formula, symmetry, system, method, remark, result, experimental value
hexagonal AlSb, "P6_3/mmc, no. 194", (10-10) slab, r²SCAN+rVV10, -, work function 4.56 eV, "AlSb (zincblende, F-43m): work function = 4.86 eV"
orthorhombic Br3InMg, "Pnma, no. 62", -, HSE06+D3, -, total magnetic moment per atom 0.00 μB/atom, -
tetragonal Bi3Mg4Rb, "P4/mmm, no. 123", -, r²SCAN+rVV10, -, rigidity modulus 14 GPa; Young's modulus E 35 GPa, -
monoclinic Nd2Pr3Te6, "C2/m, no. 12", -, rev-vdW-DF2, 4f moments left out, total magnetic moment per atom 0.00 μB/atom, -
scheelite-type SrMoO4, I41/a, -, HSE, without LO-TO splitting, maximum zone-center phonon frequency (no LO-TO splitting) 933 1/cm, "highest zone-centre phonon = 887 cm⁻¹ (powder, Raman)"
In5As3Se3, Pmm2, -, "MPB, on r²SCAN+rVV10 with the gap of HSE06", -, minimum pitch between two waveguides at 1550 nm 1209 nm, -
rhombohedral Mg4SSe3, "R3m, no. 160", -, r²SCAN, -, "κ_lat along the a axis at 300 K from the phonon Boltzmann equation in r2SCAN 19.14 W m⁻¹ K⁻¹; r2SCAN lattice thermal conductivity κL in the b direction at 300 K from the phonon Boltzmann equation 19.14 W m⁻¹ K⁻¹; κph ∥ c (300 K, BTE, r2SCAN) 12.91 W m⁻¹ K⁻¹; phonon mean free path at which the normalized cumulative κL reaches 0.5 (BTE with r2SCAN, T = 300 K) 79.1 nm; isotopically pure average lattice thermal conductivity at 300 K (r2SCAN, BTE) 18.34 W m⁻¹ K⁻¹; r2SCAN BTE 4ph share of heat-carrying phonon scattering at T = 300 K 13.2 %", -
tetragonal BrSV, "I-4m2, no. 119", -, r²SCAN, -, cell volume per atom 22.1 Å³ per atom, -
orthorhombic Hf3InO, "Cmcm, no. 63", (1 0 2) slab, r²SCAN, -, E_surf 1.65 J/m^2, -
monoclinic CrRbS4Sn, "Pm, no. 6", -, "r²SCAN+rVV10, with PBEsol+U's ε∞", -, max. Gamma-point phonon frequency (incl. LO/TO splitting) 368 1/cm; refractive index for light polarised along the slowest principal axis 2.71, -
orthorhombic BaGa3LaO7, "Cmm2, no. 35", -, r²SCAN, -, rigidity modulus 45 GPa; Young's modulus E 117 GPa, -
HfMn3, I4mm, -, r²SCAN, -, cell volume per atom 16.1 Å³ per atom, -